DFT results

- Bi2Br3Cl3, sheet: r²SCAN (remark: doubtful) IP 7.77 eV
- PbSnSe$_2$ in P4/mmm: DFT-LDA highest phonon frequency at q = 0 for the cell used in the calculation 105.4 cm^-1
- Al$_2$Mg$_3$O$_6$ in R3m, point defect Ag$_{Mg}$ (site 2 of 3), 1 in 12: GGA-PBE (remark: doubtful: it includes the strain energy of another functional's geometry) substitution energy E$_{sub}$ 6.37 eV
- rock-salt NbC in Fm-3m, (001) surface, 6.7 Å film: DFT-LDA work function Φ 3.86 eV [expt.: NbC (Fm-3m): work function 4.1 eV]
- MoW3Pt6Au6 in I4mm: GGA-PBE formation energy from the elements 0.33 eV atom⁻¹
- ordered YCI$_{0.75}$Br$_{0.25}$, two-dimensional crystal: GGA-PBE (remark: doubtful) work function Φ 4.35 eV
- GaCaGeH in P3m1, (11-20) surface plane, 6.2 Å film: PBE0@PBE computed direct band gap 1.588 eV
- ordered AgTiSi$_{0.5}$Ge$_{0.5}$ in Pmn2$_1$, (100) surface plane, 5.7 Å film: r²SCAN work function Φ 4.34 eV
- ε-SnAg$_3$, (100) surface plane, 7.3 Å film: GGA-PBE average distance from each atom to its closest neighbor 2.979 Å, film thickness t from the outermost nuclear positions 5.100 Å, shortest interatomic distance 2.916 Å
- Tc3Ni in Pm-3m: r²SCAN N(E) within ~0.4 eV of E$_F$ 0.829 states/eV per atom, ΔE$_{mix}$ vs. Fm-3m Tc and Fm-3m Ni -52.48 meV/atom
- Ga$_2$InP$_2$As in Imm2, (010) surface plane, 6.0 Å film: PW91 electron affinity 4.69 eV
- ordered CdTe$_{0.5}$S$_{0.5}$ in P-4m2: PET-OMat-S (machine-learned potential) Θ$_D$ (elastic) 181.8 K
- ordered Ti$_{0.5}$Hf$_{0.5}$Ta$_{0.5}$Nb$_{0.5}$O$_4$ in P-1: PBEsol+U (remark: doubtful: the cell and its end members may not have kept one structure) formation energy referenced to the C2/m phases of TiHf$_2$NbO$_8$ and TiTa$_2$NbO$_8$ -24.27 meV/atom
- theta-Al$_2$O$_3$, (100) surface plane, 5.7 Å film: rigid-ion Morse (force field) specific surface energy 1.70 J/m² [expt.: Al2O3 (phase not stated): mean surface energy 0.9 J/m²]
- TaTiSi$_4$ in P2$_1$/m: PET-OMAD-S (machine-learned potential) V/N 14.2 Å³/atom
- AlGaInP$_3$ in Imm2: GGA-PBE cell parameter a 3.987 Å, unit-cell parameter b 3.993 Å, lattice parameter c 17.02 Å
- HfV$_2$Si in Fm-3m, neutral point defect Va$_{Si}$, 32-atom cell, from the pure elements: GGA-PBEsol (remark: doubtful) defect formation enthalpy ΔH$_f$ 5.25 eV
- Nb$_2$TaP$_3$ in P-6m2: r²SCAN V/N 15.9 Å³/atom
- ZrHf$_2$S$_4$Te$_2$, two-dimensional crystal: r²SCAN IP 5.89 eV
- NbLaO$_4$ in I4$_1$/a, point defect Ba$_{La}$, 1 in 4: GGA-PBE substitution energy E$_{sub}$ 4.37 eV
- high-temperature tetragonal NbPO$_5$, neutral point defect v$_{P}$, 28-atom cell: SCAN computed largest spacing between adjacent energy levels near the Fermi level 1.799 eV, computed E$_{gap}$ (HOMO-LUMO) 0.038 eV
- NiPdGe2 in Pmn21: AM05 (remark: doubtful: it includes the strain energy of another functional's geometry) formation energy from the elements -0.40 eV atom⁻¹
- B11 ZrAg in P4/nmm, (110) surface, 4.9 Å film: r²SCAN N(E) within ~0.2 eV of E$_F$ 1.002 states/eV per atom
- L21 Zn$_2$AgAu, (110) surface plane, 6.6 Å film: r2SCAN+rVV10 (remark: doubtful: it includes the strain energy of another functional's geometry) specific surface energy 1.13 J/m²